| Crystal | Symmetry | Case | observed | Functional | Remark | Result |
|---|---|---|---|---|---|---|
| InS₃Sc₆Tl₂ | No. 12 | - | - | DFT-r2SCAN | - | formation enthalpy -1.3 eV/atom |
| As₂Os₃ | No. 164 | under +3% shear between [0001] and [112̄0] | - | DFT-HSE06 | - | calculated band gap 0.0 eV |
| GaBP2 | Cm | - | - | DFT (LDA) | - | volume 15 Å³ per atom |
| SSeTeZn₃ | No. 8 | - | - | SevenNet-0 (machine-learned potential) | without LO-TO splitting | highest phonon wavenumber at q = 0 (without LO–TO splitting) 242 cm-1 |
| F₄InSc | No. 15 | - | - | PET-MAD-S 1.6 (machine-learned potential) | - | volume 16 Å³ per atom |
| SrIrZn2 | R3m | - | - | SevenNet-l3i5 (machine-learned potential) | without LO-TO splitting | highest phonon wavenumber at q = 0 (without LO–TO splitting) 224 cm-1 |
| CrFe₂Ti | No. 123 | - | - | MS0 | doubtful | formation enthalpy 0.0 eV/atom |
| LaSc₂Zn | No. 99 | - | - | DFT-PBEsol | - | volume 24 Å³ per atom |
| As₂CdMgO₈Sr | No. 146 | - | - | DFT-r2SCAN | - | electron effective mass 0.37 m₀ |
| C₄Hf₃Mo | No. 221 | - | - | DFT-PBEsol | - | incompressibility 276 GPa |
| NbPt₂ | No. 71 | - | volume = 15.60 Å³/atom (diffraction) | HISS | - | volume 16 Å³ per atom |
| BBaS₄Y | No. 12 | in the unit cell of BaBiBS₄ | - | EV93 | - | calculated smallest direct gap 2.130 eV |
| CoNi₇ | No. 225 | in the unit cell of CoIr₇ | - | HISS | - | net spin moment 1.2 Bohr magnetons per atom |
| TiFeMo | Imma | - | - | DFT-PBEsol | - | lowest Γ-point phonon frequency excluding acoustic modes (imaginary reported as negative) 102.8 cm-1 |
| BN | P-6m2 | at 1.5 GPa | BN (hexagonal (layered), P63/mmc): smallest direct gap = 6.42 eV (film, 300 K, photocurrent excitation spectroscopy) | HSE12 | - | calculated smallest direct gap 6.234 eV |
| SnPbSi | P3m1 | - | - | DFT-PBEsol | - | formation enthalpy 0.3 eV/atom |